Computed values

| Compound | Symmetry | experiment | Functional | Remark | Formation energy per atom [eV/atom] |
|---|---|---|---|---|---|
| intermetallic Ti4RhCu3 | P4mm, tetragonal | - | PBEsol | - | -0.26 |
| Al6SbAs5 | Cm, monoclinic | - | optB86b-vdW | doubtful: it includes the strain energy of another functional's geometry | -0.18 |
| K6Cu2IBr3 | C2 | - | MS-B86bl | doubtful: it includes the strain energy of another functional's geometry | -0.93 |
| In3Sn2PbSb3 | R3 | - | MACE-MPA-0 (machine-learned potential) | - | 0.01 |
| scandium tin selenide (Sc2SnSe) | R-3m, rhombohedral | - | HSE06 | doubtful: it includes the strain energy of another functional's geometry | -1.16 |
| MgPbSnS3 | P3m1 | - | LDA | - | -0.85 |
| BaMnNiSbAs | C2221 | - | PBEsol | - | -0.53 |
| strontium gallium tantalum sulfide (SrGaTaS5) | C2/c, monoclinic | - | r2SCAN | - | -1.33 |
| CaCs2TeS | Ima2, orthorhombic | - | HSE06 | - | -1.47 |
| titanium nitride (Ti2N) | Pmmn, orthorhombic | Ti2N (P42/mnm): formation enthalpy = -397.4 kJ/mol, or -1.373 eV/atom (handbook value quoted as experimental) | HSE06 | - | -1.32 |
| MgScPdNi | F-43m | - | vdW-DF-cx | - | -0.57 |
| intermetallic SrNiAuCd | R3m, rhombohedral | - | MACE-MPA-0 (machine-learned potential) | - | -0.29 |
| sodium thallium iron selenide (NaTlFe2Se4) | C2, monoclinic | - | PBEsol | - | -0.44 |
| ordered Ti0.5Hf0.5S0.5Se1.5 | P3m1, trigonal | - | MACE-MPA-0 (machine-learned potential) | doubtful: it includes the strain energy of another functional's geometry | -1.28 |
| ordered AgGaSe0.5Te1.5 | C2, monoclinic | - | HSE06 | - | -0.44 |
| ordered Al1.5Ga0.5S3 | P1, triclinic | - | WC | - | -0.97 |
| intermetallic MgIn3 | I4/mmm, tetragonal | - | r2SCAN+rVV10 | - | -0.07 |
| AgLi3SrBa3As4 | Cm, monoclinic | - | r2SCAN | - | -1.13 |
| LiCdBO3 | P-1 | - | PBEsol | - | -1.99 |
| WYMgCaO6 | Cm, monoclinic | - | HSE06 | - | -2.69 |
| HgLi2SiSe4 | I-4, tetragonal | - | PBEsol | - | -0.71 |
| potassium platinum telluride (K2Pt3Te4) | Fmmm, orthorhombic | - | PET-MAD-S 1.6 (machine-learned potential) | - | -0.66 |
| tantalum niobium molybdenum silicide (TaNbMoSi6) | P2, monoclinic | - | AM05 | - | -0.64 |
| TiK2TeO6 | Fm-3m, cubic | - | HSE06 | - | -1.96 |
| CaGeP2O8 | C2/m, monoclinic | - | PBEsol | - | -2.40 |
| francium magnesium hydride (Fr2MgH4) | I4/mmm, tetragonal | - | r2SCAN | - | -0.28 |
| ordered Sr0.5Ca0.5AgCuSi2 | C222, orthorhombic | - | LDA | - | -0.38 |
| CuSiAsSe | R3m, rhombohedral | - | PBEsol+D3 | doubtful: it includes the strain energy of another functional's geometry | -0.16 |
| yttrium silver telluride (YAgTe2) | P-3m1, trigonal | - | PET-MAD-S 1.6 (machine-learned potential) | - | -1.10 |
| LaYAgCu | P4mm | - | TPSS | doubtful: it includes the strain energy of another functional's geometry | -0.19 |
| ordered K0.5Na0.5InI2 | P2/m, monoclinic | - | HSE06 | - | -1.06 |
| calcium ruthenium carbide (CaRu2C2) | Fddd, orthorhombic | - | MACE-MPA-0 (machine-learned potential) | - | -0.10 |